MgS in #186, at a pressure of 6 GPa
functional: PBE
cell volume per atom: 21.5 Å^3/atom
lab value: MgS (Fm-3m) at ambient pressure: volume 17.61 Å³/atom (diffraction)